DFT results

| compound | space group | case | method | result | observed |
|---|---|---|---|---|---|
| Zn2Cd4SeSTe4 | C2 | - | PET-OMAD-S (machine-learned potential) | volume 29.3 Å³/atom | - |
| LiNa2F3 | P-3m1 | - | PBE | volume 11.5 Å³/atom | - |
| (010) ordered Sb2Se1.5Te1.5 surface | C2/m | 8.3 Å thick | PBE | electron affinity 4.07 eV | - |
| (10-10) wurtzite CdTe surface | - | 12.1 Å thick | PBE | calculated band gap 1.19 eV | CdTe (wurtzite, P63mc): band gap 1.53 eV (nanostructure, micro-photoluminescence) |